With r2SCAN meta-GGA, we obtain for the (0 1 0) facet of SrZrO3 (C2/c) (10.0 Å thick film) an ionization potential of 4.7 eV.
Calculations on a thin film exposing the (001) face of CaPtH4 (slab thickness of about 10 Å, indexed in the ordered cell, H atoms nearest the surface replaced with F) with TM yield an electron affinity of 3.1 eV.
Calculations on the (0 0 1) facet of Sc5TiIn6 (Immm) (13.3 Å thick film) with HSE06 hybrid DFT yield a magnetic moment of 0.2 μB/atom.
With HSE06 hybrid DFT, we obtain for the (1 0 0) facet of Pd3Au (I4/mmm) (9.8 Å thick film) (remark: doubtful: it includes the strain energy of another functional's geometry) a surface energy of 1.4 J/m2.
Experiment gives B (R-3m) a volume of 7.32 Å³/atom (diffraction). With DFT (PBEsol), we obtain for alpha-B a volume of 7 Å³/atom.
Calculations on the (10-10) surface of Ti2Al (P63/mmc) (15.6 Å film) with r2SCAN+rVV10 yield a density of states within about 0.2 eV of the Fermi level of 1.281 states/eV per atom.
Calculations on Zr4N3 (Cmmm) with r2SCAN meta-GGA yield a density of states within about 0.4 eV of the Fermi level of 0.383 states/eV per atom.
Calculations on ZrP2O7 (Pnnm) with HSE06 hybrid DFT yield a calculated band gap of 6.1 eV.
With PBEsol+D3(BJ), we obtain for Cs2KRbMg2Cd2Sb4 (Fmm2) (remark: doubtful: the gap is so narrow that the bands may be inverted) a hole mass (harmonic mean over directions) of 0.339 m_e.
Calculations on the (1 1 0) facet of Sn3Te (P4/mmm) (6.1 Å thick film) with r2SCAN+SOC yield a work function of 4.5 eV.
With r2SCAN meta-GGA, we obtain for neutral V_Ta (site 2 of 2) in NaSr2Ta3O9 (P-3m1) (30 atoms per supercell) a density of states within about 0.4 eV of the Fermi level of 0.356 states/eV per atom.
Calculations on neutral C_i in Hf4Nb2C3N3 (P2/m) (24-atom cell, chemical potentials of the pure elements) with OFR2 (remark: doubtful: it includes the strain energy of another functional's geometry) yield a formation energy of 4.9 eV.
Calculations on Sn_In (next to 1 In and 3 S) in In3GaSeS3 (Pm) (site fraction 1/12) with optPBE-vdW (remark: doubtful: it includes the strain energy of another functional's geometry) yield a substitution energy of 0.9 eV.
Calculations on As_P in Sr2Pd4PSb3 (P-4m2) (site fraction 1/4) with DFT (PBEsol) yield a density of states within about 0.4 eV of the Fermi level of 0.475 states/eV per atom.
Calculations on MgAgSn (I4/mmm) with DFT (PBEsol) yield a formation energy of -0.1 eV/atom.
Calculations on Pd_Pt in ZrPtIn5 (P4/mmm) (site fraction 1/4) with DFT (PBEsol) yield a density of states within about 0.4 eV of the Fermi level of 0.465 states/eV per atom.